First-principles data

Q: What does r2SCAN give for Au₂BaSiS₃Se [P1, #1]?
A: The a-axis lattice constant is 6.360 Å, the lattice parameter b is 6.440 Å and the c lattice constant is 6.508 Å.

Task: estimate the PBEsol result for RhSi₂ [C2/m, #12].
Answer: a-axis lattice constant 5.571 Å, lattice parameter b 11.07 Å and c lattice constant 5.571 Å

Task: estimate the r2SCAN result for L10 CoPt [P4/mmm].
Answer: a-axis lattice constant 2.675 Å and c lattice constant 3.731 Å
In experiments on it, a = 2.691, c = 3.684 Å (diffraction).

Q: What does r2SCAN give for AgNiPd₆ [P4/mmm, #123]?
A: The a-axis lattice constant is 3.909 Å and the c lattice constant is 7.724 Å.

Q: What does HSE06 give for Pb2SnSSe2 [Imm2]?
A: The a-axis lattice constant is 4.270 Å, the lattice parameter b is 6.051 Å, the c lattice constant is 12.93 Å, the ρ is 7.188 g/cc, the average distance from each atom to its closest neighbor is 2.929 Å and the minimum atomic pair distance r_min is 2.899 Å.

Task: estimate the PBEsol result for LiBaBi [P4/nmm].
Answer: a-axis lattice constant 4.978 Å, c lattice constant 7.622 Å, ρ 6.211 g/cc, average distance from each atom to its closest neighbor 3.126 Å and minimum atomic pair distance r_min 2.966 Å

Task: estimate the HSE06 result for S substituting for Se (next to 3 Na, 2 Sc and 1 Y) in Na2YScSe4 [P2/m] (12.5% S).
Answer: a-axis lattice constant 6.941 Å, lattice parameter b 4.006 Å, c lattice constant 7.282 Å, ⟨dNN⟩ (dopant site, 6-fold coordination) 2.867 Å and lattice volume change on a per-atom basis -1.456 %

Q: What does r2SCAN give for Zr substituting for Hf (Zr_Hf) in WHfSi [Pnma, #62] (1 in 8)?
A: The a-axis lattice constant is 6.908 Å, the lattice parameter b is 3.510 Å, the c lattice constant is 8.161 Å, the ⟨dNN⟩ (dopant site, 15-fold coordination) is 3.084 Å and the lattice volume change on a per-atom basis is 0.296 %.

Q: What does PBEsol give for Zn substituting for Fe (site 3 of 3) in MnFe3B4 [Pmm2] (1 in 12)?
A: The a-axis lattice constant is 2.885 Å, the lattice parameter b is 2.945 Å, the c lattice constant is 7.423 Å, the ⟨dNN⟩ (dopant site, 7-fold coordination) is 2.231 Å and the lattice volume change on a per-atom basis is 0.852 %.

Task: estimate the r2SCAN result for Cd substituting for Sc (Cd_Sc) (site 2 of 3) in AlSc₃Y₂N₆ [C2, #5] (1 in 9).
Answer: a-axis lattice constant 5.664 Å, lattice parameter b 9.749 Å, c lattice constant 5.675 Å, ⟨dNN⟩ (dopant site, 6-fold coordination) 2.463 Å and lattice volume change on a per-atom basis 1.331 %

Q: What does r2SCAN give for WTa₂Hf₂C₅ [R3̄m, #166]?
A: The a-axis lattice constant is 3.193 Å and the c lattice constant is 38.90 Å.

Task: estimate the PBEsol result for Ag substituting for Cu (Ag_Cu) in Cu₂Co₅ [R3̄m, #166] (12.5% Ag).
Answer: a-axis lattice constant 2.477 Å, c lattice constant 42.98 Å, ⟨dNN⟩ (dopant site, 12-fold coordination) 2.545 Å and lattice volume change on a per-atom basis 1.958 %

Task: estimate the r2SCAN result for In substituting for Lu in LuPO4 [I41/a] (1 in 4).
Answer: a-axis lattice constant 4.737 Å, c lattice constant 11.04 Å, ⟨dNN⟩ (dopant site, 8-fold coordination) 2.317 Å and lattice volume change on a per-atom basis -0.713 %

Task: estimate the r2SCAN result for Nb6RuAu [Pm-3].
Answer: a-axis lattice constant 5.179 Å

Task: estimate the r2SCAN result for Sb substituting for Bi (Sb_Bi) in rhombohedral perovskite AlBiO₃ (1 in 8).
Answer: a-axis lattice constant 5.375 Å, c lattice constant 13.41 Å, ⟨dNN⟩ (dopant site, 6-fold coordination) 2.369 Å and lattice volume change on a per-atom basis 0.482 %

Q: What does r2SCAN give for Li substituting for Pt (Li_Pt) (next to 3 Pt and 3 Te) in mitrofanovite Pt₃Te₄ [R3̄m, #166] (1 in 12)?
A: The a-axis lattice constant is 4.033 Å, the c lattice constant is 36.44 Å, the ⟨dNN⟩ (dopant site, 6-fold coordination) is 2.740 Å and the lattice volume change on a per-atom basis is -0.175 %.

Task: estimate the r2SCAN result for Pb substituting for Nb (Pb_Nb) in A15 PtNb₃ [Pm3̄n, #223] (4.17% Pb).
Answer: a-axis lattice constant 5.189 Å, ⟨dNN⟩ (dopant site, 14-fold coordination) 3.063 Å and lattice volume change on a per-atom basis 1.032 %

Task: estimate the r2SCAN+D3(BJ) result for Ge substituting for Bi (Ge_Bi) (site 2 of 2) in Bi₃Se₄ [R3̄m, #166] (1 in 12).
Answer: a-axis lattice constant 4.242 Å, c lattice constant 38.88 Å, ⟨dNN⟩ (dopant site, 6-fold coordination) 2.944 Å and lattice volume change on a per-atom basis -0.999 %

Q: What does r2SCAN give for In substituting for Ni (In_Ni) in NiPt₂Fe [P4/mmm, #123] (1 in 8)?
A: The a-axis lattice constant is 3.885 Å, the c lattice constant is 3.661 Å, the ⟨dNN⟩ (dopant site, 12-fold coordination) is 2.774 Å and the lattice volume change on a per-atom basis is 2.084 %.

Q: What does r2SCAN give for Pt substituting for Sn (Pt_Sn) in kesterite SnZnCu₂Se₄ (1 in 5)?
A: The a-axis lattice constant is 5.693 Å, the c lattice constant is 11.23 Å, the ⟨dNN⟩ (dopant site, 4-fold coordination) is 2.450 Å and the lattice volume change on a per-atom basis is -1.510 %.

Q: What does r2SCAN give for Mn substituting for Fe (Mn_Fe) (site 2 of 2) in BiFe₂CaO₆ [R3, #146] (1 in 8)?
A: The a-axis lattice constant is 5.455 Å, the c lattice constant is 13.36 Å, the ⟨dNN⟩ (dopant site, 6-fold coordination) is 1.916 Å and the lattice volume change on a per-atom basis is -0.119 %.

Q: What does HSE06 give for SnSr₂F₈ [C2/m, #12]?
A: The a-axis lattice constant is 10.19 Å, the lattice parameter b is 7.714 Å and the c lattice constant is 4.747 Å.

Q: What does PBEsol give for D019 MoCo3 [P63/mmc]?
A: The a-axis lattice constant is 5.039 Å, the c lattice constant is 4.030 Å, the ρ is 10.22 g/cc, the average distance from each atom to its closest neighbor is 2.462 Å and the average nearest-neighbor distance around Co (CN = 12) is 2.498 Å.
In experiments on it, a = 5.13 Å (Ni3Sn type).

Task: estimate the r2SCAN result for CsCl-type LaIn [Pm-3m].
Answer: a-axis lattice constant 3.958 Å, ρ 6.795 g/cc, average distance from each atom to its closest neighbor 3.428 Å and average nearest-neighbor distance around La (CN = 8) 3.428 Å
Experiment gives it a = 3.985 Å (CsCl type, 298 K).